DFT results

formula & symmetry & case & observed & method & atomic volume [Å³ per atom] \\
\hline
Ag5PTe4 & Cmc21 & - & - & r²SCAN+rVV10 & 26.0 \\
ScRhPd8 & Amm2 & - & - & GGA-PBE & 15.5 \\
BaEuAuAs & F-43m & - & - & GGA-PBE & 29.2 \\
CaMg2NiO4 & P4/mmm & - & - & GGA-PBE & 10.8 \\
KBaScH6 & P-6m2 & NM calculation & - & r²SCAN & 13.6 \\
Ba4Fe4O11 & Cmmm & - & - & r²SCAN+U & 13.3 \\
Tl2PbCdSe4 & I-42m & - & - & r²SCAN+rVV10 & 28.1 \\
NbBS & P-3m1 & - & - & r²SCAN & 14.7 \\
Eu2H3Cl & P-3m1 & - & - & r²SCAN & 15.8 \\
hollandite TiO2 & I4/m & - & TiO2 (P42/mnm): volume 10.41 Å³/atom (diffraction) & r²SCAN+U & 12.9 \\
A15 Nb3Ir & - & - & volume 16.89 Å³/atom (diffraction) & GGA-PBE & 17.2 \\
LaNb2Ga4 & I4/mmm & NM calculation & - & r²SCAN & 18.9 \\
Fe2InCrSe6 & P21/m & - & - & r²SCAN & 24.5 \\
Fe2GeSe4 & Pma2 & - & - & r²SCAN+rVV10 & 22.8 \\
KLuSe2 & R-3m & - & - & r²SCAN & 27.9 \\
K4YAc6Cl25 & Pm & - & - & HSEsol & 28.1 \\
LiCuF4 & I41md & - & - & r²SCAN & 10.1 \\
NaCoS2 & P-1 & - & - & r²SCAN & 20.5 \\
Li2SrGeSe4 & I-42m & - & - & r²SCAN & 24.3 \\
Ag2PSe3 & P312 & - & Ag2PSe3 (P212121): volume 22.54 Å³/atom (diffraction) & r²SCAN+D4 & 23.4 \\
Ba2Sr2Hg3O7 & R-3m & - & - & r²SCAN & 21.4 \\
Fe11O16 & P1 & - & - & r²SCAN+U & 11.2 \\
BeAlVO4 & Cmcm & - & - & r²SCAN+U & 9.2 \\
SnGeS2 & Pmc21 & - & - & r²SCAN+rVV10 & 22.7 \\